We ran r2SCAN and r2SCAN+rVV10 on monoclinic Ca2Sb2S5 in P21/c and found that its ε_inf is 6.90, its phonon contribution to the static permittivity is 8.16, its index of refraction (n) is 2.63, its linear birefringence is 0.206, its electronic zero-frequency reflectivity R(0) is 0.201 and its electronic part of the polarisability (α_el) is 35.8 Å³ per formula unit.

We ran r2SCAN and PBEsol+U on Ba6Fe8S15 in I4/m and found that its ε_inf is 18.8, its phonon contribution to the static permittivity is 8.55, its index of refraction (n) is 4.34, its linear birefringence is 1.641, its electronic zero-frequency reflectivity R(0) is 0.391 and its electronic part of the polarisability (α_el) is 138 Å³ per formula unit.

We ran HSE06 on orthorhombic SnSr2SeS3 in Ama2 and found that its ε_inf is 4.86, its index of refraction (n) is 2.20, its linear birefringence is 0.049, its electronic zero-frequency reflectivity R(0) is 0.141 and its electronic part of the polarisability (α_el) is 26.0 Å³ per formula unit.

We ran r2SCAN on orthorhombic TiSc2O5 in Pnma and found that its ε_inf is 4.99, its phonon contribution to the static permittivity is 26.3, its index of refraction (n) is 2.23, its linear birefringence is 0.160, its electronic zero-frequency reflectivity R(0) is 0.146 and its electronic part of the polarisability (α_el) is 12.1 Å³ per formula unit.

In experiments on Mn3B7O13Cl (chambersite, Pca21), the size of the birefringence is 0.012 (single crystal, at 589 nm). In experiments on Mn3B7O13Cl (chambersite, orthorhombic, Pca21), the refractive index is 1.737 (at 589 nm). We ran r2SCAN+U and HSE06 on Mn3B7O13Cl in F-43c (remark: has imaginary modes) and found that its ε_inf is 3.06, its index of refraction (n) is 1.75, its linear birefringence is 0.000, its electronic zero-frequency reflectivity R(0) is 0.074, its electronic part of the polarisability (α_el) is 22.3 Å³ per formula unit and its ω_LO,max is 1250 cm⁻¹.

When tetragonal MnSbF4 in I41/amd is calculated with HSE06, the ε_inf is 4.33, the index of refraction (n) is 2.08, the linear birefringence is 0.130, the electronic zero-frequency reflectivity R(0) is 0.123 and the electronic part of the polarisability (α_el) is 12.0 Å³ per formula unit.

We ran HSE06 on orthorhombic Mn3SiO4F2 in Pnma and found that its ε_inf is 2.90, its index of refraction (n) is 1.70, its linear birefringence is 0.020, its electronic zero-frequency reflectivity R(0) is 0.067 and its electronic part of the polarisability (α_el) is 11.2 Å³ per formula unit.

When Cr2WF8 in P-1 is calculated with r2SCAN+U and HSE06, the ε_inf is 2.59, the phonon contribution to the static permittivity is 5.11, the index of refraction (n) is 1.61, the linear birefringence is 0.066, the electronic zero-frequency reflectivity R(0) is 0.055 and the electronic part of the polarisability (α_el) is 11.8 Å³ per formula unit.

Experimentally, Gd2Ge2O7 (phase not stated) has a refractive index of 1.922. We ran HSE06 on cubic Gd2Ge2O7 and found that its ε_inf is 4.06, its index of refraction (n) is 2.01, its linear birefringence is 0.000, its electronic zero-frequency reflectivity R(0) is 0.113 and its electronic part of the polarisability (α_el) is 15.1 Å³ per formula unit.

We ran HSE06 on Sr4Se3S in P4/mmm and found that its ε_inf is 4.54, its index of refraction (n) is 2.13, its linear birefringence is 0.002, its electronic zero-frequency reflectivity R(0) is 0.130 and its electronic part of the polarisability (α_el) is 30.6 Å³ per formula unit.

When trigonal Sr3P2O2S6 in P-3m1 is calculated with HSE06, the ε_inf is 3.92, the index of refraction (n) is 1.98, the linear birefringence is 0.135, the electronic zero-frequency reflectivity R(0) is 0.108 and the electronic part of the polarisability (α_el) is 34.6 Å³ per formula unit.

We ran HSE06 on trigonal Bi2Mg2Ba in P-3m1 and found that its ε_inf is 10.6, its index of refraction (n) is 3.26, its linear birefringence is 0.017, its electronic zero-frequency reflectivity R(0) is 0.281 and its electronic part of the polarisability (α_el) is 30.8 Å³ per formula unit.

When tetragonal V5CdTl4O15Cl in P4 is calculated with HSE06, the ε_inf is 3.89, the index of refraction (n) is 1.97, the linear birefringence is 0.088, the electronic zero-frequency reflectivity R(0) is 0.107 and the electronic part of the polarisability (α_el) is 53.5 Å³ per formula unit.

When Pr3Si2S8I in C2/c is calculated with r2SCAN, the ε_inf is 5.83, the phonon contribution to the static permittivity is 6.93, the index of refraction (n) is 2.41, the linear birefringence is 0.033, the electronic zero-frequency reflectivity R(0) is 0.172 and the electronic part of the polarisability (α_el) is 50.6 Å³ per formula unit.

When columbite-type V2MgO6 is calculated with HSE06, the ε_inf is 5.10, the index of refraction (n) is 2.26, the linear birefringence is 0.208, the electronic zero-frequency reflectivity R(0) is 0.149 and the electronic part of the polarisability (α_el) is 12.5 Å³ per formula unit.

When cubic Ba2NaIO6 in Fm-3m is calculated with HSE06, the ε_inf is 3.28, the index of refraction (n) is 1.81, the linear birefringence is 0.000, the electronic zero-frequency reflectivity R(0) is 0.083 and the electronic part of the polarisability (α_el) is 15.0 Å³ per formula unit.

When Fe3Al2Si3 in P-1 is calculated with r2SCAN, the ε_inf is 23.9, the phonon contribution to the static permittivity is 20.4, the index of refraction (n) is 4.88, the linear birefringence is 0.307, the electronic zero-frequency reflectivity R(0) is 0.436 and the electronic part of the polarisability (α_el) is 20.2 Å³ per formula unit.

When monoclinic Mg11Cu2O13 in C2/m is calculated with HSE06, the ε_inf is 3.38, the index of refraction (n) is 1.84, the linear birefringence is 0.127, the electronic zero-frequency reflectivity R(0) is 0.087 and the electronic part of the polarisability (α_el) is 25.7 Å³ per formula unit.

When schafarzikite-type NiSb2O4 is calculated with r2SCAN+U and HSE06, the ε_inf is 4.53, the phonon contribution to the static permittivity is 4.96, the index of refraction (n) is 2.13, the linear birefringence is 0.058, the electronic zero-frequency reflectivity R(0) is 0.130 and the electronic part of the polarisability (α_el) is 13.7 Å³ per formula unit.

We ran HSE06 on orthorhombic HfS3 in Cmcm and found that its ε_inf is 6.22, its index of refraction (n) is 2.49, its linear birefringence is 0.484, its electronic zero-frequency reflectivity R(0) is 0.183 and its electronic part of the polarisability (α_el) is 12.6 Å³ per formula unit.

When tetragonal RbNiC2N2Cl in I4/mmm is calculated with r2SCAN and HSE06 (remark: has imaginary modes), the ε_inf is 2.87, the index of refraction (n) is 1.69, the linear birefringence is 0.036, the electronic zero-frequency reflectivity R(0) is 0.066, the electronic part of the polarisability (α_el) is 12.5 Å³ per formula unit and the ω_LO,max is 2208 cm⁻¹.

We ran HSE06 on rhombohedral HfZnO3 in R-3c and found that its ε_inf is 4.09, its index of refraction (n) is 2.02, its linear birefringence is 0.042, its electronic zero-frequency reflectivity R(0) is 0.114 and its electronic part of the polarisability (α_el) is 7.15 Å³ per formula unit.

When orthorhombic RbF·H2O in Pnma is calculated with r2SCAN, the ε_inf is 2.01, the phonon contribution to the static permittivity is 3.62, the index of refraction (n) is 1.42, the linear birefringence is 0.028, the electronic zero-frequency reflectivity R(0) is 0.030 and the electronic part of the polarisability (α_el) is 4.16 Å³ per formula unit.

As measured, Mg2Si (Fm-3m) has an electronic permittivity of 13.3 (300 K, quoted from Madelung's handbook) and a refractive index of 4 (at 550 nm, approximate value). We ran r2SCAN on cubic Mg2Si in Fm-3m and found that its ε_inf is 12.8, its phonon contribution to the static permittivity is 6.96, its index of refraction (n) is 3.57, its linear birefringence is 0.000, its electronic zero-frequency reflectivity R(0) is 0.317 and its electronic part of the polarisability (α_el) is 12.1 Å³ per formula unit.